MgZnO2 in Cm, +1.6% biaxial strain in the (001) plane, other dimensions held
functional: PBEsol
calculated Eg^dir: 1.697 eV
lab value: MgZnO2 (alloy, P63mc): band gap 4.5 eV (film)

Cs₃Tl₂GaO₆ in C2/m, (010) biaxial strain, ε = +1.5%
functional: HSE06
calculated Eg^dir: 2.476 eV
total energy per atom referenced to zero strain: 2.427 meV atom⁻¹
average in-plane normal stress (+ tensile, − compressive): 1.671 GPa

SrMg3PbN4 in Cm, -1.5% uniaxial strain along [001]
functional: HSE06
calculated Eg^dir: 1.382 eV

zinc-blende indium mononitride, +4.5% shear, axes [110] and [001]
functional: HSEsol
calculated Eg^dir: 0.441 eV
total energy per atom referenced to zero strain: 9.668 meV atom⁻¹
shearing stress (τ): 4.401 GPa
lab value: unstrained InN (zincblende, F-43m): band gap 0.61 eV (direct)

K2HfHF5 in Amm2, at 8 GPa
functional: LDA
calculated Eg^dir: 5.322 eV

rutile-type silicon(IV) oxide
functional: r2SCANh
calculated Eg^dir: 7.327 eV
lab value: optical gap 8.75 eV (single crystal, 290 K, optical absorption threshold)

rock-salt zinc monoxide in Fm-3m, +1.5% [001] uniaxial strain, lateral dimensions fixed
functional: sX-LDA
calculated Eg^dir: 3.619 eV
lab value: unstrained ZnO (P63mc): band gap 3.37 eV (300 K)

phosphorus(III) fluoride in Ama2, P = 8 GPa
functional: rev-vdW-DF2
calculated Eg^dir: 5.617 eV

Lu₈O₈H₇F in R3m, P = 10 GPa
functional: HSE06
calculated Eg^dir: 4.367 eV
hole effective mass mh* harmonically averaged over directions: 1.119 m_e

KTlCl₄ in I4₁/a
functional: GW (G0W0@PBE)
calculated Eg^dir: 4.947 eV

BeHg₃S₄ in P-43m, P = 0.5 GPa
functional: HSE06
calculated Eg^dir: 1.552 eV
hole effective mass mh* harmonically averaged over directions: 0.855 m_e
median optical excitation energy: 6.089 eV

ZnSnSCl₂ in Cmcm, +0.8% uniaxial deformation along [001]
functional: HSE06
calculated Eg^dir: 3.438 eV

Ga₇P₂As₃Sb₂ in Cm
functional: HSE06
calculated Eg^dir: 0.940 eV

Au₃AsSe₃ in R3c
functional: HSE06@PBE
calculated Eg^dir: 1.889 eV

RbSeO₄ in P-1, constrained to the KSeO₄ lattice
functional: RS-DDH
calculated Eg^dir: 7.486 eV

BaSr₂Cd₃O₆ in C2
functional: B3LYP
calculated Eg^dir: 3.198 eV

β-indium(II) selenide, P = 0.5 GPa
functional: GW (G0W0@r2SCAN)
calculated Eg^dir: 1.449 eV
lab value: InSe (P63/mmc) at ambient pressure: band gap 1.34 eV (single crystal, 17 K, optical absorption edge)

CS2 in P42/mnm
functional: GW (G0W0@r2SCAN)
calculated Eg^dir: 6.099 eV

AgHF2 in P63/mmc, +1.6% biaxial strain in the (0001) plane
functional: HISS
calculated Eg^dir: 4.661 eV
total energy per atom referenced to zero strain: 0.767 meV atom⁻¹
average in-plane normal stress (+ tensile, − compressive): 0.537 GPa

C₁₄H₁₄N₄O₄ in P-1, (100) biaxial strain, ε = +1.5%
functional: HSE06+D3
calculated Eg^dir: 3.212 eV

ZrSn3Se8 in P-3m1
functional: HSE06+D3
calculated Eg^dir: 1.016 eV

RbMgCuTe₂ in I-4m2, +1% uniaxial deformation along [110]
functional: HSE06
calculated Eg^dir: 2.598 eV
total energy per atom referenced to zero strain: 0.178 meV atom⁻¹
tension-positive uniaxial stress: 0.266 GPa

Sb₂SO₅ in Cm, P = 5 GPa
functional: CAM-B3LYP
calculated Eg^dir: 7.124 eV

BiAs₃Te₆ in P2₁/m
functional: PBEsol
calculated Eg^dir: 0.398 eV